Within HSE06@PBE, ZnMg5O6 [C2/m] (shear strain of +3% between the [001] and [010] directions) is found to have a calculated energy gap of 5.5 eV.
Within PET-MAD-S 1.6 (machine-learned potential), In3GaSe4 [I422] (at 0.5 GPa) is found to have a V/N of 27 Å3/atom.
Within DFT (PBE), GaTi2 [P63/mmc] is found to have a V/N of 16 Å3/atom. Measurements on it find a volume of 16.15 Å³/atom (diffraction).
Within PET-MAD-S 1.6 (machine-learned potential), cobalt aluminide (CoAl) [P213] ((111) in-plane biaxial strain of +4.5%) is found to have a V/N of 12 Å3/atom.